Simulation summary

r²SCAN+rVV10 predicts that Sc2Pt2Sn (P4/mbm) has a volume per atom of 18.8 Å³ per atom.

r2SCAN meta-GGA gives rhombohedral Ba$_{2}$YPaO$_{6}$ (R$\bar{3}$) a volume per atom of 16.8 Å³ per atom.

r2SCAN meta-GGA gives w-AlN a volume per atom of 10.4 Å³ per atom. Experimentally, AlN (P63mc) has a volume of 10.43 Å³/atom (diffraction).

r²SCAN+rVV10 gives trigonal TlLaCd$_{3}$Se$_{5}$ (P3m1) a volume per atom of 29.8 Å³ per atom.